Crystal & Symmetry & System & Method & Remark & Result & lab value \\
\hline
Ni₃In₂PBr & R3m, #160 & - & PET-OMat-S (machine-learned potential) & - & polycrystalline shear modulus in the Voigt-Reuss-Hill approximation 32.90 GPa; Hill Young's modulus E_H 85.13 GPa; elastic stiffness c11 110.8 GPa; elastic stiffness c12 48.40 GPa; elastic stiffness c13 45.54 GPa; elastic stiffness c33 118.7 GPa & - \\
Hf₃ZrNb₂N₆ & P3̄m1, #164 & - & MACE-MPA-0 (machine-learned potential) & - & polycrystalline shear modulus in the Voigt-Reuss-Hill approximation 116.7 GPa; Hill Young's modulus E_H 306.9 GPa; elastic stiffness c11 426.3 GPa; elastic stiffness c12 189.8 GPa; elastic stiffness c13 216.9 GPa; elastic stiffness c33 387.3 GPa & - \\
HfTaC₂ & P4̄m2, #115 & - & PET-OMat-S (machine-learned potential) & - & polycrystalline shear modulus in the Voigt-Reuss-Hill approximation 60.51 GPa; Hill Young's modulus E_H 163.9 GPa; elastic stiffness c11 279.6 GPa; elastic stiffness c12 123.5 GPa; elastic stiffness c13 157.6 GPa; elastic stiffness c33 249.2 GPa & HfTaC2 (alloy, Fm-3m): Young's modulus = 549 GPa (95.7% dense) \\
PbZrO₃ & Pm3̄m, #221 & using the PbTiO₃ cell parameters & vdW-DF & - & polycrystalline shear modulus in the Voigt-Reuss-Hill approximation 112.8 GPa; Hill Young's modulus E_H 298.7 GPa; elastic stiffness c11 531.6 GPa; elastic stiffness c12 158.2 GPa; elastic stiffness c44 79.53 GPa & unstrained PbZrO3 (cubic perovskite, Pm-3m): C11 = 180.3 GPa (single crystal, paraelectric phase, softened close to the antiferroelectric transition temperature, Brillouin light scattering), C44 = 71.3 GPa (single crystal, paraelectric phase, about 151 K above the antiferroelectric transition, Brillouin light scattering) \\
Li₂Sc₂SiGe₃O₁₂ & P1, #1 & - & rigid-ion Morse (force field) & - & polycrystalline shear modulus in the Voigt-Reuss-Hill approximation 56.69 GPa; Hill Young's modulus E_H 142.2 GPa; Poisson's ratio ν_H in the Hill approximation 0.254; polycrystalline longitudinal elastic wave velocity v_l 6.780 km/s; transverse sound velocity v_t of the polycrystalline aggregate 3.893 km/s; θ_D from elastic constants 561.9 K & - \\
BaB₆ & Pm3̄m, #221 & - & DFT (PBE) & - & polycrystalline shear modulus in the Voigt-Reuss-Hill approximation 130.1 GPa; Hill Young's modulus E_H 300.4 GPa; elastic stiffness c11 381.9 GPa; elastic stiffness c12 26.33 GPa; elastic stiffness c44 105.4 GPa; Poisson's ratio ν_H in the Hill approximation 0.154 & Young's modulus = 385 GPa (CaB6 type) \\
NiO & Fm-3m & - & rigid-ion Morse (force field) & not the ground state & polycrystalline shear modulus in the Voigt-Reuss-Hill approximation 116.8 GPa; Hill Young's modulus E_H 292.0 GPa; elastic stiffness c11 350.3 GPa; elastic stiffness c12 117.0 GPa; elastic stiffness c44 116.9 GPa; Poisson's ratio ν_H in the Hill approximation 0.250 & shear modulus = 84 GPa (298 K, fully dense), Young's modulus = 231.9 GPa (single crystal, 298 K), C11 = 271 GPa (298 K, ultrasonic), C12 = 125 GPa (298 K, ultrasonic), C44 = 109.5 GPa (single crystal, 300 K, smoothed values from one set of single-crystal measurements), Poisson's ratio = 0.28 (single crystal, 298 K) \\
PbS & P6₃/mmc, #194 & - & DFT (r2SCAN) & - & polycrystalline shear modulus in the Voigt-Reuss-Hill approximation 28.38 GPa; Hill Young's modulus E_H 73.32 GPa; relative energy (rocksalt phase = 0) 66.00 meV per atom; Poisson's ratio ν_H in the Hill approximation 0.292; polycrystalline longitudinal elastic wave velocity v_l 3.606 km/s & PbS (Fm-3m): Young's modulus = 70.2 GPa (300 K, from measured sound speeds, ultrasonic pulse-echo), Poisson's ratio = 0.27 (295 K, Voigt-Reuss-Hill average of measured elastic constants); PbS (NaCl type, Fm-3m): longitudinal speed of sound = 3460 m/s; PbS (cubic, Fm-3m): shear modulus = 33 GPa (polycrystal, 293 K, isotropic average from single-crystal data) \\